Calculations on Zr₈Rh₄PdCu₃Sn₈ [#81] with DFT (r2SCAN) yield a V/N of 20.7 Å³ per atom.

Calculations on Au₃Al₈ [#65] with DFT (r2SCAN) yield a V/N of 17.8 Å³ per atom.

Calculations on Hg₂Cd₂TeSe₃ [#5] with r²SCANh yield a V/N of 30.4 Å³ per atom.

Calculations on NiGe(BO3)2 [R-3] with r²SCAN+U yield a V/N of 8.6 Å³ per atom.

Calculations on MgIn₄Te₄ [#164] with r²SCAN+rVV10 yield a V/N of 29.1 Å³ per atom.

Calculations on bismuthyl nitrate (BiO(NO₃)) [#14] with optB86b-vdW yield a V/N of 13.7 Å³ per atom.

Calculations on YFe₄Pt₂ [#136] with DFT (r2SCAN) yield a V/N of 16.0 Å³ per atom.

Calculations on NiPd2Si3 [Pnma] with DFT (r2SCAN) yield a V/N of 13.8 Å³ per atom.

Calculations on palmierite-type Ba₃Nb₂O₈ with DFT (r2SCAN) yield a V/N of 17.4 Å³ per atom. As measured, it has a volume of 17.29 Å³/atom (diffraction).

With DFT (r2SCAN), we obtain for Y₂AgPO₂ [#194] a V/N of 16.8 Å³ per atom.

With r²SCAN+U, we obtain for Tl2Mo3O12 [R-3] a V/N of 19.8 Å³ per atom.

With DFT (r2SCAN), we obtain for Ti₄NbN₅ [#12] a V/N of 9.7 Å³ per atom.

Calculations on AgPt2Se4 [P2/m] with DFT (r2SCAN) yield a V/N of 22.3 Å³ per atom.

With hybrid DFT (HSE06), we obtain for Ba₃TiO₅ [#152] a V/N of 17.5 Å³ per atom.

Calculations on CsTa₆Te₁₂ [#2] with r²SCAN+rVV10 yield a V/N of 33.8 Å³ per atom.

With DFT (PBEsol), we obtain for Hf₂AlGe [#38] a V/N of 18.1 Å³ per atom.

Calculations on Ta₃VC₄ [#221] with DFT (PBEsol) yield a V/N of 10.5 Å³ per atom.

Calculations on Cu₅₅Au₄Si₇ [#2] with DFT (r2SCAN) yield a V/N of 12.0 Å³ per atom.

With DFT (r2SCAN), we obtain for Ta₃V₂Si₃B [#193] a V/N of 13.4 Å³ per atom.

With DFT (r2SCAN), we obtain for ZnNi₂O₃(O₂) [#12] a V/N of 10.6 Å³ per atom.

Calculations on CuGa₁₅As₁₅I [#8] with r²SCANh yield a V/N of 23.0 Å³ per atom.

Calculations on HfCu [#129] with DFT (PBEsol) yield a V/N of 16.3 Å³ per atom.

With DFT (r2SCAN), we obtain for Sr₄SiTeSe [#24] a V/N of 32.7 Å³ per atom.

Calculations on Fe₂TiSi [#225] with DFT (r2SCAN) yield a V/N of 11.2 Å³ per atom.